At the r²SCAN0 level, Ba2CuSi2O7 [P-421m, #113] shows a highest spin magnetic moment among all atomic sites of 0.822 μB.

According to r2SCAN, Sc2MnZrO6 [R3] has a highest spin magnetic moment among all atomic sites of 4.508 μB.

According to rev-vdW-DF2, HfZrVS6 [P3m1, #156] (+2.25% shear deformation between [11-20] and [1-100]) has a highest spin magnetic moment among all atomic sites of 1.116 μB, an E_strained − E_unstrained of 1.697 meV atom⁻¹ and a τ_shear of 1.179 GPa.

At the PBEsol level, Co6Li2CdSi3 [Cmmm, #65] (in the Co6Zn2CdSi3 lattice) shows a highest spin magnetic moment among all atomic sites of 0.150 μB.

At the r2SCAN level, iron(II) niobate [P42/mnm, #136] shows a highest spin magnetic moment among all atomic sites of 3.602 μB. Experiment gives FeNb2O6 (Pbcn) an ordered moment of 3.87 μB (for Fe, 4.2 K).

At the PBEsol+U level, In2MnZnF6 [Fm-3m, #225] shows a highest spin magnetic moment among all atomic sites of 4.241 μB, a ν (Hill average) of 0.365, a longitudinal sound speed in the polycrystalline material of 4.526 km s⁻¹, a transverse acoustic velocity v_T in polycrystalline form of 2.087 km s⁻¹ and a Debye temperature from elastic wave velocities of 287.1 K.

According to HSE06, copper(I) hexafluoroantimonate [R-3, #148] has a highest spin magnetic moment among all atomic sites of 0.080 μB.

According to r2SCAN, ErTi2Ga4 [I4/mmm, #139] has a highest spin magnetic moment among all atomic sites of 2.865 μB.

According to LDA, BaNiSe2O8 [R-3, #148] has a highest spin magnetic moment among all atomic sites of 1.546 μB.

At the PBEsol level, CsK2MnO4 [I-42m, #121] shows a highest spin magnetic moment among all atomic sites of 1.398 μB.

At the SOGGA level, CsMnFeCl6 [P-31c, #163] (remark: not the ground state; doubtful: the smearing may have much effect on the result) shows a highest spin magnetic moment among all atomic sites of 4.327 μB.

According to PBEsol, Sr8TiRuO12 [R-3, #148] has a highest spin magnetic moment among all atomic sites of 1.363 μB.

At the r²SCAN+SOC level, TiScBr6 [R-3, #148] shows a highest spin magnetic moment among all atomic sites of 0.920 μB and a largest orbital moment magnitude on any atom of 0.099 μB.

At the HSE06 level, Mg4MnSTe4 [I-4, #82] shows a highest spin magnetic moment among all atomic sites of 4.486 μB.

According to PBEsol, RbCrTe2 [C2/c] (remark: doubtful: it relaxed to a cell whose proportions differ from the given one's by over 8%) has a highest spin magnetic moment among all atomic sites of 2.090 μB.

At the MS-PBEl level, wolframite-type MnMoO4 [P2/c] shows a highest spin magnetic moment among all atomic sites of 4.416 μB.

At the vdW-DF-cx level, HfVO4 [C2/m, #12] shows a highest spin magnetic moment among all atomic sites of 0.949 μB.

At the r²SCAN+rVV10 level, CuTa2O6 [P42/mnm] shows a highest spin magnetic moment among all atomic sites of 0.693 μB.

At the GAM level, GdOCl [P4/nmm] (+1.5% uniaxial strain along [001]) shows a highest spin magnetic moment among all atomic sites of 6.740 μB, an E_strained − E_unstrained of 0.106 meV atom⁻¹ and a uniaxial tensile stress (negative in compression) of 0.402 GPa.

At the LDA level, Sc3TiO [Pm-3m, #221] (remark: not the ground state; doubtful: differences from other cells or methods may come from unequal k-meshes, smearings or other settings) shows a highest spin magnetic moment among all atomic sites of 0.000 μB.

At the PBEsol level, Ba3NiNb2O9 [P-3m1] (-2.25% uniaxial strain along [11-20], other dimensions held) shows a highest spin magnetic moment among all atomic sites of 1.552 μB, an E_strained − E_unstrained of 6.327 meV atom⁻¹ and a uniaxial tensile stress (negative in compression) of -6.558 GPa. When unstrained Ba3NiNb2O9 (P-3m1) is measured, the ordered moment is 1.81 μB (for Ni, 2 K, neutron powder diffraction).

According to r2SCAN, Cs2KVF6 [Fm-3m, #225] (remark: doubtful: two programs disagree under PBEsol) has a highest spin magnetic moment among all atomic sites of 1.877 μB.

According to TASK, LiRuBi2O6 [R3, #146] (remark: not the ground state) has a highest spin magnetic moment among all atomic sites of 2.053 μB.

At the HSE06 level, CaCr2S4 [P2/m, #10] (uud state) shows a highest spin magnetic moment among all atomic sites of 3.053 μB and a total energy with respect to the solution started from parallel spins of -0.580 meV per Cr atom.

At the r²SCAN+rVV10 level, LiFeHfTiO6 [R3, #146] shows a highest spin magnetic moment among all atomic sites of 3.999 μB.

According to HSE06, K3CeP2S8 [P21/c, #14] has a highest spin magnetic moment among all atomic sites of 0.978 μB.

According to HSE12s, VNi2Te6 [C2/m, #12] (at 1.5 GPa) has a highest spin magnetic moment among all atomic sites of 2.010 μB.

According to SCAN+rVV10, TlNiInF6 [P312, #149] has a highest spin magnetic moment among all atomic sites of 1.760 μB.

At the LDA level, CoFCl [P21/m, #11] (↑↓↑↓ spin order) shows a highest spin magnetic moment among all atomic sites of 2.161 μB and a relative energy vs. the run started with all spins parallel of 287.1 meV per Co atom.

According to EV93, Co2NiMoO6 [R3, #146] has a highest spin magnetic moment among all atomic sites of 2.056 μB.

At the HSE12 level, V2TeSe6 [P-31m, #162] shows a highest spin magnetic moment among all atomic sites of 1.861 μB.

At the rMS-RPBEl level, CrAl [Fd-3m, #227] (-1.5% isotropic strain within the (110) plane) shows a highest spin magnetic moment among all atomic sites of 2.542 μB, an E_strained − E_unstrained of 4.918 meV atom⁻¹ and an avg. in-plane stress (+ = tension) of -3.966 GPa.